Simulation summary

Cs2CaCl4 (space group Pbam) was studied in r2SCAN+rVV10, where its average volume per atom equals 34.6 Å³ per atom. sodium hexafluorobismuthate (space group R-3) was studied in r2SCAN, where its average volume per atom equals 15.6 Å³ per atom. Experiment gives it a volume of 16.36 Å³/atom (diffraction). Within r2SCAN+D4, (P3N3Br2Cl4)(Br2) (space group P1) is found to have an average volume per atom of 27.3 Å³ per atom. Within r2SCAN, FeCr4S8 (space group F-43m) is found to have an average volume per atom of 18.4 Å³ per atom. Within r2SCAN+U, manganese fluorosilicate (space group R-3) is found to have an average volume per atom of 11.9 Å³ per atom. CaAgSb (space group Pnma) was studied in r2SCAN, where its average volume per atom equals 25.0 Å³ per atom. In experiments on it, the volume is 24.75 Å³/atom (diffraction). Nb3TeI4Br3 (space group P3m1) was studied in r2SCAN+rVV10, where its average volume per atom equals 30.2 Å³ per atom. Ca2PdCuAs2 (space group P-6m2) (without spin polarization) was studied in r2SCAN, where its average volume per atom equals 20.9 Å³ per atom. Cs2PbHgF6 (space group Fm-3m) was studied in HSE06, where its average volume per atom equals 21.2 Å³ per atom. AgFeBr4 (space group P-42c) was studied in r2SCAN+U+rVV10, where its average volume per atom equals 31.3 Å³ per atom. Within PBE, Fe2MoO6 (space group I4/mmm) is found to have an average volume per atom of 29.6 Å³ per atom. Mn3Pd5 (space group Cmmm) was studied in PBE, where its average volume per atom equals 14.9 Å³ per atom. Within r2SCAN, LiGa (space group Fd-3m) is found to have an average volume per atom of 14.7 Å³ per atom. In experiments on it, the volume is 14.54 Å³/atom (diffraction). LuRh5 (space group P6/mmm) was studied in r2SCAN, where its average volume per atom equals 16.4 Å³ per atom. Within PBE, lithium tetrafluoroborate (space group P3121) is found to have an average volume per atom of 13.8 Å³ per atom. When LiBF4 (P3121) is measured, the volume is 12.67 Å³/atom (200 K, diffraction). Within r2SCAN+U, Ba4Fe3O10 (space group Cmce) is found to have an average volume per atom of 13.6 Å³ per atom.